First-principles data

- (100)-oriented PdPtGeSi surface in Pmn2$_{1}$, 3.6 Å film: PBEsol calculated band gap 0.00 eV
- (100)-oriented W$_{3}$Mo$_{2}$ surface in C2/m, 12.8 Å film: LDA calculated band gap 0.00 eV
- (11$\bar{2}$0)-oriented In$_{2}$GaAlSb$_{4}$ surface in P3m1, 11.2 Å film: LDA calculated band gap 0.89 eV
- Ca$_{2}$Pt$_{3}$O$_{8}$ in R$\bar{3}$m: HSE06 calculated band gap 2.91 eV
- (11$\bar{2}$0)-oriented aluminum nitride surface, 6.2 Å film: LDA calculated band gap 2.89 eV; vs observed: bulk AlN (wurtzite, P63mc): band gap 6.02 eV (298 K)
- (100)-oriented SrPd$_{2}$As$_{2}$ surface in I4/mmm, 4.4 Å film: PBE+rVV10L calculated band gap 0.00 eV; vs observed: bulk SrPd2As2 (I4/mmm): band gap 0 eV (a metal, no gap)
- Cu$_{2}$InAlO$_{4}$ in R$\bar{3}$m: PBE calculated band gap 0.60 eV
- In$_{3}$GaN$_{3}$As in Cm: PBEsol calculated band gap 0.00 eV
- 3R-molybdenum disulfide, two-dimensional (2D) nanosheet, 2 layers: r2SCAN+rVV10 calculated band gap 1.30 eV
- K$_{3}$RbPd$_{6}$Te$_{8}$ in C2: WC calculated band gap 0.36 eV
- MgHgZn$_{4}$O$_{6}$ in Cm: PBE0 calculated band gap 2.25 eV
- In$_{3}$GaTeSe$_{3}$ in P3m1: HSE06+D3(BJ) calculated band gap 0.73 eV
- Al$_{3}$GaP$_{2}$As$_{2}$ in Pm: HSE06@PBE calculated band gap 2.01 eV
- (010)-oriented InGaAlP$_{3}$ surface in Cm, 6.0 Å film: HSE06@PBE calculated band gap 1.35 eV
- (100)-oriented tetragonal tungsten trioxide surface in P4/ncc, 10.5 Å film: PBE calculated band gap 1.46 eV; vs observed: bulk WO3 (P21/c): band gap 2.8 eV (approximate)
- zinc-blende SiGe in F-43m, (110) surface, 9.8 Å film, hydrogen-capped: PBE0@PBE calculated band gap 2.32 eV; vs observed: Si0.5Ge0.5 (alloy, amorphous): optical gap 1.45 eV (film, hydrogenated a-Si,Ge:H, about 50 at.% Ge, glow discharge, Tauc plot)